Calculated properties

PBE run on strontium aluminum tantalate [P4/mmm, no. 123], [001], [100] shear strain component = +2.4% finished: calculated min. direct gap = 1.694 eV
PBE0 run on GaAl₆P₇ (gallium aluminum phosphide) [Cm, no. 8], -2% biaxial strain parallel to (010) finished: calculated min. direct gap = 3.027 eV
HSE06@PBE run on KBe2BO3F2 [R32], at 20 GPa finished: calculated min. direct gap = 10.93 eV; vs experiment: KBe2BO3F2 (R32) at ambient pressure: optical gap 8.43 eV (UV absorption edge)
HSE06@PBE run on magnesium metagermanate [I4/mcm, no. 140], at 10 GPa finished: calculated min. direct gap = 4.457 eV; vs experiment: MgGeO3 (Pbca) at ambient pressure: optical gap 5.68 eV (polycrystal, 295 K, diffuse reflectance)
LDA run on AsF5 [I4/m] finished: calculated min. direct gap = 3.591 eV
GW (G0W0@PBE) run on cubic diamond (carbon), +2.4% biaxial strain parallel to (001) finished: calculated min. direct gap = 6.713 eV; vs experiment: unstrained C (diamond, Fd-3m): smallest direct gap 7.3 eV (Γ25'v to Γ15c)
PBE+D4 run on indium monophosphide, -2% biaxial strain parallel to (001) finished: calculated min. direct gap = 0.650 eV; vs experiment: unstrained InP (sphalerite, F-43m): band gap 1.35 eV (at Γ)
HSE06 run on Zn₂SeTe [P4̄m2, no. 115] finished: calculated min. direct gap = 1.821 eV; vs experiment: ZnSe0.5Te0.5 (alloy, F-43m): band gap 2.3 eV
PBE+D3 run on Cs4As3Cl3 [Cm], +2% biaxial strain in the (001) plane finished: calculated min. direct gap = 0.331 eV
PBE0 run on sulvanite-type copper tantalum selenide [P4̄3m, no. 215], under uniaxial strain of +1.6% in the [111] direction finished: calculated min. direct gap = 3.733 eV
HSE06 run on SiGeO₄ [Cmmm, no. 65] finished: calculated min. direct gap = 4.702 eV
HSE06@PBE run on WMoS₂Te₂ [P3m1, no. 156] finished: calculated min. direct gap = 1.916 eV